First-principles data

Task: estimate the r²SCAN+rVV10 result for PdAuSn2 (P-3m1) (under 2 GPa pressure).
Answer: average DOS within approximately ±0.2 eV of the Fermi level 0.312 states/eV per atom and mean carrier speed at the Fermi energy 10.46 10⁵ m/s

Q: What does hybrid DFT (HSE06) give for MnAl (Pm-3m) (ε_biax = +2.4% in the (001) plane)?
A: The net magnetic moment μ is 1.8 Bohr magnetons per atom.

Task: estimate the SevenNet-l3i5 (machine-learned potential) result for IrTl2BiO8 (Cmmm).
Answer: ΔEf -0.7 eV atom⁻¹

Task: estimate the HISS result for TaPt3 (Fm-3m) (remark: without LO-TO splitting).
Answer: maximum zone-center phonon frequency (no LO-TO splitting) 164 cm^-1

Task: estimate the HSE12s+SOC result for Zr2AuNiCu2In2 (P-4m2).
Answer: average DOS within approximately ±0.2 eV of the Fermi level 0.196 states/eV per atom

Q: What does r²SCAN+D3(BJ) give for C2H6Zn (P21/c)?
A: The mean atomic volume is 9 Å^3/atom.
When C2H6Zn (P21/c) is measured, the volume is 10.61 Å³/atom (150 K, diffraction).

Q: What does DFT (r2SCAN) give for Ge3Si2C (P3m1) (under 2 GPa pressure)?
A: The mean atomic volume is 18 Å^3/atom.

Task: estimate the GFN1-xTB (tight binding) result for 3C-SiC (F-43m) (ε_biax = +2% in the (111) plane).
Answer: electron band mass 0.44 m₀
In the lab, unstrained SiC (3C, F-43m) shows an electron mass of 0.32 m_e (conductivity).

Q: What does DFT (PBEsol) give for LaPtPO (P4/nmm)?
A: The calculated electronic band gap is 0.0 eV.

Task: estimate the r²SCAN+D3(BJ) result for C6H6BFO2 (P21/c) (biaxially strained by +2% in the (010) plane, cell otherwise fixed).
Answer: strain energy 0.802 meV per atom and average in-plane stress (tensile positive) 0.636 GPa

Q: What does TPSS give for La2SnBr2 (R-3m) (remark: doubtful: the gap is so narrow that the bands may be inverted)?
A: The electron band mass is 0.30 m₀.

Q: What does DFT (r2SCAN) give for Sr2SiCN4 (C2/m) (-0.8% biaxial strain in the (001) plane)?
A: The hole effective mass (harmonic mean over directions) is 1.304 m₀, the strain energy is 0.625 meV per atom and the average in-plane stress (tensile positive) is -0.640 GPa.

Q: What does PET-OMat-S (machine-learned potential) give for MgZn7S4Se4 (P3m1)?
A: The VRH shear modulus G is 27.04 GPa, the aggregate Young's modulus Y (VRH) is 70.55 GPa, the C11 is 99.18 GPa, the C12 is 45.20 GPa, the C13 is 34.47 GPa and the C33 is 114.8 GPa.

Task: estimate the M06-SX result for C22H12S2 (P21).
Answer: calculated electronic band gap 2.3 eV

Q: What does hybrid DFT (HSE06) give for Sc2Ru4GaTl (P4/mmm)?
A: The calculated electronic band gap is 0.0 eV.

Q: What does hybrid DFT (HSE06) give for Sc5SeS4 (Immm) (-0.5% uniaxial strain along [100])?
A: The calculated electronic band gap is 0.0 eV.

Task: estimate the PBEsol+SOC result for PuCoC2 (Amm2) (biaxially strained by +2.25% in the (001) plane, cell otherwise fixed).
Answer: calculated electronic band gap 0.0 eV

Q: What does BEEF-vdW give for Ti3NbCo4 (R-3m)?
A: The average DOS within approximately ±0.2 eV of the Fermi level is 0.989 states/eV per atom, the spin polarization ratio near the Fermi energy is 10.01 % and the largest atomic spin magnetic moment is 0.707 Bohr magnetons.

Task: estimate the SevenNet-l3i5 (machine-learned potential) result for AgCu6Ge (P-6m2).
Answer: C44 28.65 GPa, Poisson's ratio (Voigt–Reuss–Hill average) 0.391, polycrystalline longitudinal sound velocity 4.375 km/s, transverse elastic wave velocity in the polycrystal 1.853 km/s and θD from the mean sound velocity 264.5 K

Q: What does hybrid DFT (HSE06) give for IrNiCu2Ag3 (Cm)?
A: The calculated electronic band gap is 0.0 eV.

Q: What does PET-OMat-S (machine-learned potential) give for ZrAgSb (Pnma)?
A: The mean atomic volume is 22 Å^3/atom.

Q: What does PET-MAD-S 1.6 (machine-learned potential) give for W18O49 (P2/m)?
A: The mean atomic volume is 13 Å^3/atom.
Experiment gives it a volume of 13.13 Å³/atom (diffraction).

Task: estimate the DFT (PBEsol) result for V2WNb2 (R-3m).
Answer: compression modulus 211 GPa

Task: estimate the DFT (r2SCAN) result for In3N2Sb (P31m) (+2% uniaxial strain along [0001], other dimensions held).
Answer: average DOS within approximately ±0.4 eV of the Fermi level 0.208 states/eV per atom, strain energy 3.956 meV per atom and uniaxial stress (tension positive) 3.023 GPa